Simulation summary

formula  symmetry  system  observed  theory  result
cadmium chromium oxide CdCrO2  Cmmm  -  -  DFT (PBE)  volume per atom 12.8 Å³ per atom
hafnium titanium tin sulfide Hf2TiSnS8  -  sheet  -  hybrid DFT (HSE06)  EA 5.49 eV
ruthenium platinum indium antimonide RuPtInSb  Cm  +1.2% biaxial strain in the (001) plane  -  DFT (PBE)  volume per atom 20.0 Å³ per atom
In-Pt compound InPt2  Fd-3m  -  -  revPBE  density of states within about 0.2 eV of the Fermi energy 0.785 states/eV per atom
Co-Ni compound Co2Ni  Cm  +2% uniaxial strain along [001]  -  DFT (r2SCAN)  unit cell dimension a 9.063 angstrom; b-axis length 2.445 angstrom; c-axis length 6.004 angstrom; theoretical density 9.136 g/cc; mean nearest-neighbour distance 2.436 angstrom; d_min(Co–first shell) 2.428 angstrom
NaCdHBr2  Pmmm  at 5 GPa  -  DFT (PBE)  volume per atom 20.4 Å³ per atom
fct iron platinum  -  -1.6% biaxial strain in the (001) plane  unstrained FePt (P4/mmm): volume 13.70 Å³/atom (diffraction)  DFT (r2SCAN)  volume per atom 13.7 Å³ per atom
A15 Nb3Ir  -  +1.2% biaxial strain in the (001) plane  -  DFT (r2SCAN)  E(ε) − E(0) 6.879 meV per atom; average in-plane stress (tensile positive) 5.701 GPa